Computed values

[HSEsol] MgCuAs (space group P4/nmm, no. 129): formation energy = -0.49 eV per atom
[r2SCAN+U] MnI₂Cl₄ (space group I4̄, no. 82): formation energy = -0.71 eV per atom
[DFT (r2SCAN)] ordered Cs₀.₅Rb₀.₅Te (space group P4/mmm, no. 123): formation energy = -1.02 eV per atom
[r2SCAN+rVV10] BiMgO2I (space group P4mm): formation energy = -1.76 eV per atom
[DFT (r2SCAN)] FeN (space group P6₃mc, no. 186): formation energy = -0.12 eV per atom
[r2SCANh] Mg₂HfTiO₆ (space group R3, no. 146): formation energy = -3.34 eV per atom
[DFT (r2SCAN)] Lu₄Sn₃O₁₂ (space group P1̄, no. 2): formation energy = -2.92 eV per atom
[DFT (r2SCAN)] Rb2Cu3ScF12 (space group P1): formation energy = -2.65 eV per atom
[r2SCAN+U] Zn₄FeScO₇ (space group P3m1, no. 156): formation energy = -2.11 eV per atom
[DFT (r2SCAN)] Li2ScPb (space group Fm-3m): formation energy = -0.28 eV per atom
[DFT (r2SCAN)] OsO2F (space group Imma): formation energy = -1.27 eV per atom
[r2SCAN+D4] (C4H8O2)(Br2) (space group C2/m): formation energy = -0.30 eV per atom
[DFT (r2SCAN)] MgPt(CN)₂ (space group I4/mmm, no. 139): formation energy = -0.08 eV per atom
[r2SCAN+U] ZnFeRuO₄ (space group Imma, no. 74): formation energy = -1.47 eV per atom
[DFT (PBEsol)] RbZn₂Sb₂ (space group I4/mmm, no. 139): formation energy = -0.23 eV per atom
[DFT (PBE)] ScVN₂Cl₂ (space group P2₁/m, no. 11): formation energy = -1.36 eV per atom
[DFT (r2SCAN)] BaTe₂O₇ (space group Imma, no. 74): formation energy = -1.43 eV per atom
[DFT (PBE)] L12 VPd₃: formation energy = -0.24 eV per atom
[DFT (r2SCAN)] Chevrel-phase KMo₆S₈: formation energy = -0.91 eV per atom
[DFT (r2SCAN)] Ca₃CuSi₅ (space group P6̄2m, no. 189): formation energy = -0.51 eV per atom
[DFT (r2SCAN)] NaPrTiO₄ (space group Pmc2₁, no. 26): formation energy = -3.09 eV per atom
[DFT (PBE)] Zr4W3 (space group P6/mmm): formation energy = 0.00 eV per atom
[DFT (r2SCAN)] VFe₂B₂ (space group Cmmm, no. 65): formation energy = -0.42 eV per atom
[DFT (r2SCAN)] Li₇Ca₂CuN₄ (space group Imm2, no. 44): formation energy = -0.56 eV per atom
[hybrid DFT (HSE06)] Be₃(SO₄)₂Cl₂ (space group Fdd2, no. 43): formation energy = -1.80 eV per atom
[r2SCAN+rVV10] Na₂RuNbO₆ (space group P2₁/c, no. 14): formation energy = -2.10 eV per atom
[DFT (PBE)] Y₂Cu₃Be₄ (space group R3̄m, no. 166): formation energy = -0.11 eV per atom
[r2SCAN+U] Na₂VO₃ (space group Fddd, no. 70): formation energy = -2.22 eV per atom
[r2SCAN+rVV10] Ta₂BBr₂ (space group P3̄m1, no. 164): formation energy = -0.89 eV per atom
[DFT (PBE)] Si₂ON₂ (space group Pbca, no. 61): formation energy = -1.59 eV per atom [expt.: Si2ON2 (Cmc21): formation enthalpy -888 kJ/mol, or -1.84 eV/atom (powder, 298.15 K, Knudsen-cell mass spectrometry)]
[optB86b-vdW] K₂MgSbI (space group P6₃/mmc, no. 194): formation energy = -0.92 eV per atom
[optB86b-vdW] RuTe2 (space group Pa-3): formation energy = -0.31 eV per atom [expt.: formation enthalpy -179 kJ/mol (pyrite type, 298 K)]